Ge; MACE-MPA-0 (machine-learned potential); volume 23.4 Å³ per atom; vs lab value: volume 22.63 Å³/atom (298 K, diffraction)